Simulation summary

SnK2As2S6 [P-3, no. 147]; HSE06; computed bandgap: 1.9 eV; vs observed: optical gap = 1.89 eV (at an unstated temperature, by diffuse reflectance, on a powder)
GeIrTe [P21, no. 4]; HSE06; computed bandgap: 1.0 eV
TbCsSe4 [P4/nbm, no. 125]; r²SCAN+rVV10 (remark: 4f levels left out); computed bandgap: 0.8 eV
Eu3Ba3NaSi6O20 [Ama2, no. 40]; HSE06; computed bandgap: 3.5 eV
Pu2NiCsS4 [Cmcm, no. 63]; HSE06; computed bandgap: 0.3 eV
Tl5PS4Cl2 [Amm2, no. 38]; HSE06; computed bandgap: 2.0 eV
Sr4Se3 [R-3m, no. 166]; HSE06; computed bandgap: 0.0 eV
V3Th2KO12 [C2/c, no. 15]; r2SCAN; computed bandgap: 3.7 eV
Bi2InS4F [C2/m]; r2SCAN; computed bandgap: 2.0 eV
PuAc3Cs3S8 [R-3m, no. 166]; r²SCAN+rVV10; computed bandgap: 0.9 eV
C8H7ClO2 [P21/c]; HSE06; computed bandgap: 5.3 eV
C9H3Co2FO6 [C2/c]; HSE06; computed bandgap: 4.3 eV
GaRb2F5 [P4/mmm, no. 123]; HSE06; computed bandgap: 8.0 eV
Zr2RhIr3Si4 [P-4m2]; r2SCAN; computed bandgap: 0.0 eV
C13H13NO3S [P-1]; HSE06; computed bandgap: 4.8 eV
C12H9BrN2 [P-1]; HSE06; computed bandgap: 2.1 eV